MACE-MPA-0 (machine-learned potential) predicts that cesium tin chloride [No. 140] (on the lattice of CsSnBr3) (remark: without LO-TO splitting) has a highest-frequency Γ mode without LO–TO splitting of 209 cm-1.
LDA gives AlCoSi [No. 11] a theoretical E<sub>g</sub> of 0.00 eV.
AK13 gives AlGa<sub>3</sub>InAs<sub>5</sub> [No. 160] a theoretical E<sub>g</sub> of 0.96 eV.
PET-OMAD-S (machine-learned potential) gives CaScSe2 [P4/mmm] (remark: without LO-TO splitting) a highest-frequency Γ mode without LO–TO splitting of 269 cm-1.
GGA-PBEsol predicts that TiCu<sub>3</sub>LiTe<sub>4</sub> [No. 215] has a directionally averaged hole effective mass (harmonic mean) of 0.409 m_0, a Voigt–Reuss–Hill shear modulus of 15.19 GPa, an aggregate Young's modulus Y (VRH) of 40.92 GPa, a C11 of 66.97 GPa and a C12 of 33.16 GPa.
r²SCAN gives Lu2C3N6 [C2/m] (remark: without LO-TO splitting) a highest-frequency Γ mode without LO–TO splitting of 2113 cm-1. Experimentally, Lu2C3N6 (R-3c) has a highest zone-centre phonon of 2080 cm⁻¹ (infrared).
r2SCAN+D3(BJ) predicts that MoNbSe<sub>3</sub>Te [No. 156] has a softest optical mode frequency at q = 0 (negative if unstable) of 23.47 cm-1.
r²SCAN gives t-lanthanum vanadate a highest zone-center phonon frequency of the computed cell of 882.0 cm-1.
HSE06 gives Au<sub>2</sub>CsF<sub>3</sub> [No. 71] (remark: doubtful: it relaxed to a cell whose proportions differ from the given one's by over 8%) a formation enthalpy of -1.15 eV per atom.
SevenNet-l3i5 (machine-learned potential) gives γ′-trinickel aluminide [No. 221] (+3.6% biaxial strain in the (110) plane) (remark: without LO-TO splitting) a highest-frequency Γ mode without LO–TO splitting of 322 cm-1.
WC gives Mg<sub>2</sub>SiSe<sub>4</sub> [No. 227] (remark: doubtful: the gap is so narrow that the bands may be crossed or inverted) a theoretical minimum direct energy gap of 0.067 eV.
HISS+SOC predicts that NbV2CN2 [Amm2] (on the lattice of NbMo2CN2) has a density of states within about 0.2 eV of the Fermi energy of 0.337 states/eV per atom.
TM gives CuRh<sub>2</sub>Si [No. 225] a density of states within about 0.2 eV of the Fermi energy of 0.386 states/eV per atom and a ⟨v<sub>F</sub>⟩ of 5.237 10⁵ m/s.
WC predicts that LiNa<sub>3</sub>Cs<sub>2</sub>AsP [No. 6] has a mean atomic volume of 30.4 A^3/atom.
SCAN predicts that Ni<sub>5</sub>Zr [No. 65] has a density of states within about 0.2 eV of the Fermi energy of 1.006 states/eV per atom.
mBEEF gives Mg2BeZnSe4 [I-42m] an average electron effective mass of 0.23 m_0.
LDA (VWN) gives Ga<sub>2</sub>BP<sub>3</sub> [No. 156] a directionally averaged hole effective mass (harmonic mean) of 0.234 m_0.
LDA gives Hf<sub>3</sub>ScC<sub>2</sub>S<sub>2</sub> [No. 156] a density of states within about 0.2 eV of the Fermi energy of 0.342 states/eV per atom.
HSE12 gives tetragonal molybdenum digermanide a mean atomic volume of 14.7 A^3/atom. Measurements on MoGe2 (Pnma) find a volume of 15.65 Å³/atom (diffraction).
HSE06 predicts that Ru<sub>3</sub>WSi<sub>4</sub> [No. 146] has a formation enthalpy of -0.61 eV per atom.
PET-OMat-S (machine-learned potential) gives Cd3N [P-6m2] a mean atomic volume of 18.8 A^3/atom.
GGA-PBEsol predicts that InAsS [No. 11] (remark: doubtful: differences from other cells or methods may come from unequal k-meshes, smearings or other settings) has a softest optical mode frequency at q = 0 (negative if unstable) of 29.71 cm-1.
GGA-PBEsol predicts that ScYSe<sub>2</sub> [No. 160] has a C13 of 67.51 GPa, a C33 of 146.2 GPa, a C44 of 69.68 GPa, an intraband plasma frequency ω<sub>p</sub> (isotropic average) of 2.008 eV, an intraband plasma energy for polarisation parallel to the basal plane of 2.161 eV and a (ρλ)_avg over directions of 43.80 10⁻¹⁶ Ω m².
GGA-PBEsol predicts that MgCu4S3Te2 [R3m] has a density of states within about 0.2 eV of the Fermi energy of 0.707 states/eV per atom.
LDA predicts that MgLaPt2Al2 [P-3m1] has a formation enthalpy of -0.95 eV per atom.
sX-LDA gives lead tetrachloride [No. 121] (at 4.5 GPa) a theoretical E<sub>g</sub> of 2.11 eV.
vdW-DF-cx predicts that Zn<sub>2</sub>RuY<sub>3</sub> [No. 123] has a density of states within about 0.2 eV of the Fermi energy of 0.808 states/eV per atom.
GGA-PBEsol gives NiNbGe [No. 139] a theoretical E<sub>g</sub> of 0.00 eV.
DD-RSH-CAM predicts that CaBa<sub>2</sub>B<sub>2</sub>Se<sub>4</sub>O<sub>2</sub> [No. 2] has a theoretical minimum direct energy gap of 4.339 eV.
r²SCAN gives Ni<sub>7</sub>Co [No. 225] a magnetization M of 0.89 μ_B/atom.
LDA predicts that Ga<sub>2</sub>Rb<sub>2</sub>SiGe [No. 187] (+1% biaxial strain in the (0001) plane) (remark: without LO-TO splitting) has a highest-frequency Γ mode without LO–TO splitting of 352 cm-1.
r2SCAN+rVV10 gives MoSSe [No. 8] a mean atomic volume of 19.4 A^3/atom.